[r2SCAN] ZnBeSi2N4 (space group Pc): bulk modulus = 221 GPa
[r²SCAN+rVV10] Hg3Cd8RuSe12 (space group P1, #1): formation energy = -0.5 eV/atom
[HSE06+D3] wurtzite GaAs: formation energy = -0.4 eV/atom; vs measured: GaAs (F-43m): formation enthalpy -0.455 eV per atom (at 298 K, by tin solution calorimetry)
[r2SCAN] Ce3Rh4(3-2-12) surface (space group R-3, #148): work function = 3.2 eV
[r2SCAN] YZr4Ru5 (space group P4/mmm), (001) surface: work function = 2.4 eV
[r2SCAN] ScRh7 (space group Fm-3m, #225): root-mean-square Fermi velocity = 5.60 10⁵ m/s, plasma frequency along a = 6.86 eV, plasma frequency along b = 6.86 eV, plasma frequency along c = 6.86 eV
[r²SCAN+rVV10] Pt3Te8 (space group R-3): formation energy = -0.3 eV/atom
[r2SCAN] Pd2Zn5 (space group C2/c, #15): shear modulus = 42 GPa, Young's modulus = 112 GPa